Computed values

Stillinger-Weber (force field) predicts that CdSSeZn (space group P3m1) has a volume of 23.8 Å³ per atom. PBEsol gives Cu3LiO2 (space group R-3m) (remark: doubtful) an electron effective mass of 1.09 electron masses. PET-OMat-S (machine-learned potential) predicts that Re3B (space group Cmcm) has a volume of 12.6 Å³ per atom. As measured, it has a volume of 12.21 Å³/atom (diffraction). PBE predicts that CdS3Zn2 (space group Imm2) has a lattice constant a of 3.943 Å, a lattice constant b of 11.88 Å, a lattice constant c of 5.629 Å, a density of 4.273 g/cm³, a mean distance to the nearest neighbour of 2.389 Å and a shortest distance from S to its first shell of neighbours of 2.356 Å. HSE06 gives Al2Ga4P5Sb (space group Pm) a theoretical smallest direct gap of 1.359 eV. PET-OMat-S (machine-learned potential) predicts that CoGePtSi (space group P4mm) has a lowest optical phonon at the zone centre (negative if imaginary) of 119.6 cm⁻¹. LDA predicts that CdSnS2 (space group P4mm) (remark: doubtful) has a density of states within about 0.2 eV of the Fermi level of 0.207 states/eV per atom. PBEsol predicts that Ca6AuAl (space group C2/m) has a density of states within about 0.2 eV of the Fermi level of 1.015 states/eV per atom.